First-principles data

LAK gives Th3P4-type La3Te4 a lattice constant a of 9.898 Å. Measurements on it find a = 9.634 Å (Th3P4 type). r2SCAN+D4 gives kesterite Cu2ZnGeS4 in No. 82 a lattice constant a of 5.285 Å and a lattice constant c of 10.483 Å. As measured, Cu2ZnGeS4 (I-4) has a = 5.343, c = 10.511 Å (295 K, neutron powder Rietveld refinement). RPBE gives Sr2SnS3F2 in No. 62 a lattice constant a of 6.119 Å, a lattice constant b of 19.368 Å and a lattice constant c of 6.184 Å. Experiment gives it a = 5.936, b = 18.842, c = 5.949 Å (diffraction, on the paper's own axes). revTPSS gives CuInTe2 in I-42d a lattice constant a of 6.219 Å and a lattice constant c of 12.410 Å. In experiments on CuInTe2 (I-42d), a = 6.179, c = 12.36 Å (tetragonal). B3LYP gives Sr4V2O4(Se2O5)(SeO3)4 in No. 43 a lattice constant a of 12.250 Å, a lattice constant b of 26.279 Å and a lattice constant c of 13.270 Å. In experiments on it, a = 12.158, b = 25.161, c = 12.859 Å (296 K, diffraction, on the paper's own axes). RPBE predicts that tetragonal TlSe has a lattice constant a of 8.553 Å and a lattice constant c of 7.304 Å. Experiment gives it a = 8.036 Å (B37 type, X-ray diffraction). MS2 predicts that cubic ZrN has a lattice constant a of 4.573 Å. When ZrN (Fm-3m) is measured, a = 4.56 Å (cubic, 298 K). B3LYP predicts that rutile SnO2 in P42/mnm has a lattice constant a of 4.801 Å and a lattice constant c of 3.215 Å. Experiment gives it a = 4.761, c = 3.201 Å (tetragonal, polycrystal, minority phase in sintered SnTe pellet, powder XRD Rietveld). r2SCAN0 predicts that RbY(TeO3)2 in No. 62 has a lattice constant a of 13.804 Å, a lattice constant b of 6.025 Å and a lattice constant c of 8.643 Å. When it is measured, a = 13.728, b = 6.041, c = 8.632 Å (298 K, diffraction, on the paper's own axes). PBE0 gives orthoferrite TbFeO3 a lattice constant a of 5.594 Å, a lattice constant b of 7.622 Å and a lattice constant c of 5.292 Å. Measurements on it find a = 5.598, b = 7.642, c = 5.329 Å (powder XRD, on the paper's own axes). GGA-PBE gives UO (uranium oxide) in No. 225 a lattice constant a of 4.857 Å. Experimentally, it has a = 4.92 Å (NaCl type, 298 K). r2SCAN0 gives CaB4O7 in P21/c a lattice constant a of 7.782 Å, a lattice constant b of 9.837 Å, a lattice constant c of 14.326 Å and a cell angle β of 121.41 degrees.